DFT results

[DFT-PBEsol] Pd2Au (space group Cmcm), at 8 GPa: d_max from Au to its first coordination shell = 2.786 Å, volume change = -3.653 %
[DFT (LDA)] Ga2NCl (space group P-6m2, No. 187): mean atomic volume = 19.0 Å³/atom
[DFT (LDA)] GeSb2Te4, ultrathin sheet, +1% in-plane uniaxial strain perpendicular to the shortest lattice vector: E(ε) − E(0) = 0.512 meV/atom, in-plane uniaxial stress (+ tensile, − compressive) = 0.927 N/m
[PET-MAD-S 1.6 (machine-learned potential)] rutile TaO2, (001) biaxial strain, ε = +1%: mean atomic volume = 11.8 Å³/atom; vs experimental value: unstrained TaO2 (I41/a): volume 11.31 Å³/atom (diffraction)
[HSE06@PBE] Sr2HfZrO6 (space group P4/mmm): calculated band gap Eg = 5.36 eV
[HSEsol] V2S3Te (space group P3m1, No. 156): total magnetic moment per atom = 0.37 μB per atom
[DFT-PBE] RbCsGeF6 (space group P3m1): ρ = 3.950 g/cm³, avg. NN distance rNN = 2.112 Å, a-axis length = 6.107 Å, average of the 12 shortest interatomic distances from the Cs site = 3.232 Å
[DFT (LDA)] CeLaTa2Se2 (space group P4mm, No. 99): mean density of states in a window of roughly ±0.2 eV centred on EF = 1.363 states/eV per atom
[rev-vdW-DF2] MnPS3 (space group C2/m), +1% biaxial strain in the (001) plane: highest spin moment of any atom = 4.174 μB, E(ε) − E(0) = 1.451 meV/atom, mean in-plane normal stress in the tension-positive convention = 1.273 GPa; vs experimental value: unstrained MnPS3 (C2/m): ordered moment 4.43 μB (for Mn, by neutron diffraction)
[PBE+U] GdMn3Pb2 (space group P6/mmm, No. 191): total magnetic moment per atom = 0.75 μB per atom
[PBE+D3(BJ)] Ba2OS (space group R-3m, No. 166), (0001) biaxial strain, ε = +1%: mean atomic volume = 27.3 Å³/atom
[DFT-PBEsol] CsRbO (space group F-43m, No. 216), (001) biaxial strain, ε = -1%: electron effective mass m* = 0.33 mₑ
[PET-OMat-S (machine-learned potential)] Sn5Ge11 (space group Pm), +0.8% biaxial strain in the (001) plane: mean atomic volume = 28.2 Å³/atom
[DFT-PBEsol] NiMn (space group P4/mmm, No. 123), [001] axis strained by +1.5%, remaining dimensions unchanged: total magnetic moment per atom = 0.00 μB per atom
[DFT-r2SCAN] Al2Co (space group P-3m1, No. 164) (remark: doubtful: it includes the strain energy of another functional's geometry): enthalpy of formation = -0.20 eV atom⁻¹
[DFT-HSE06] AlBAs2, ultrathin sheet: ionisation energy = 5.48 eV
[DFT-PBEsol] InGaSn2O6 (space group R3): mean atomic volume = 12.6 Å³/atom
[DFT (LDA)] LiSbS2 (space group Pmmm, No. 47), P = 2 GPa: mean atomic volume = 20.9 Å³/atom
[SCAN] TiNi (space group P-6m2, No. 187): mean density of states in a window of roughly ±0.2 eV centred on EF = 1.286 states/eV per atom, average electron speed at the Fermi level = 2.226 10⁵ m/s
[RPBE] wurtzite ZnTe: modulus of rigidity (Hill average) = 16.20 GPa, modulus of elasticity (Hill average) = 41.89 GPa, elastic tensor component C11 = 60.21 GPa, elastic tensor component C12 = 25.69 GPa, elastic tensor component C13 = 16.95 GPa, elastic tensor component C33 = 63.71 GPa; vs experimental value: ZnTe (F-43m): shear modulus 23.4 GPa, Young's modulus 61.1 GPa
[PBE+U] BaCaCr4O8 (space group Cmc21): enthalpy of formation = -2.45 eV atom⁻¹
[DFT-PBEsol] Ni2AuSn (space group Fm-3m): total density of states (TDOS) at EF = 0.515 states/eV per atom, average electron speed at the Fermi level = 6.875 10⁵ m/s, modulus of rigidity (Hill average) = 31.94 GPa, modulus of elasticity (Hill average) = 90.29 GPa, elastic tensor component C11 = 184.6 GPa, elastic tensor component C12 = 169.3 GPa
[PBE+D3(BJ)] ZrTiS4 (space group P-3m1, No. 164), +1.8% shear deformation between [0001] and [1-100]: E(ε) − E(0) = 0.320 meV/atom, shear stress = 0.275 GPa
[SCC-DFTB (tight binding)] lonsdaleite (C) (space group P63/mmc, No. 194): calculated band gap Eg = 6.64 eV; vs experimental value: C (diamond, Fd-3m): band gap 5.4 eV (298 K)